Computed values

With HSE, we obtain for Ti4CrC2N3 (I4mm) (remark: not the ground state) a computed E_gap of 0.00 eV.

Calculations on Bi₅Ir₂O₁₂ (C2/m) with vdW-DF3-opt2 yield a density of states within about 0.4 eV of the Fermi energy of 0.327 states/eV per atom.

Calculations on AlInZn₃Se₆ (R3) (biaxially strained by +3% in the (0001) plane) with HSE yield a computed minimum vertical band gap of 2.139 eV, a median optical excitation energy of 6.347 eV, an E(ε) − E(0) of 11.26 meV atom⁻¹ and an average in-plane normal stress (+ tensile, − compressive) of 2.395 GPa.

With PET-OMAD-S (machine-learned potential), we obtain for Cd₂Ca₃AsP₃ (Cm) an incompressibility of 54 GPa.

Calculations on tetragonal GaAgS₂ (biaxially strained by -0.8% in the (100) plane) with SG4 yield a reciprocal of the direction-averaged inverse hole effective mass of 0.411 m0.

With SOGGA, we obtain for C₁₂Br₈N₄S₂ (C2/m) (same cell size and shape as C₁₂Cl₈N₄S₂) (remark: doubtful: the gap is so narrow that the bands may be crossed or inverted) a computed E_gap of 0.03 eV.

With HSE, we obtain for 4H-SiC (P6₃mc) a computed E_gap of 3.17 eV. In experiments on SiC (P63mc), the band gap is 3.2 eV (4H, indirect).

Calculations on AlSeCl (Pmmn) (at 1 GPa) with HSE06+D3 yield a longest Cl–X distance (X = first-shell neighbor) of 2.349 Å and a change in cell volume of -4.240 %.

Calculations on Al₂NiFe (P4/mmm) with EAM (force field) yield a cell volume per atom of 13.3 Å3/atom.

With DFT-LDA, we obtain for Lu₂CaO₄ (Fd3̄m) a computed minimum vertical band gap of 3.732 eV.

With MACE-MPA-0 (machine-learned potential), we obtain for AgRuCa₂O₆ (R3) a cell volume per atom of 14.5 Å3/atom.

Calculations on InAlGa₂Cu₄Pd₄Ti₄ (I4̄2m) with GGA-PBEsol yield a computed E_gap of 0.00 eV.

With r²SCAN+D3(BJ), we obtain for C₆N₆O₃ (P2₁) (+2.25% biaxial (001) strain at constant perpendicular cell length) an electron effective mass of 2.83 m0.

Calculations on MgBeHg2Te4 (P3m1) with GGA-PBEsol (remark: doubtful: the gap is so narrow that the bands may be inverted) yield a reciprocal of the direction-averaged inverse hole effective mass of 0.091 m0.

Calculations on Pt₄Cr (I4/m) with PBEsol+DMFT (remark: not the ground state) yield a largest local d moment surviving at long times in the paramagnet of 2.672 Bohr magnetons and a largest equal-time local magnetic moment of any d shell of 3.188 Bohr magnetons.

With GGA-PBEsol, we obtain for ilmenite-type SnCaO₃ (biaxially strained by -4.5% in the (0001) plane) a computed E_gap of 3.48 eV. As measured, unstrained SnCaO3 (R-3) has a band gap of 4.4 eV (powder, optical absorption).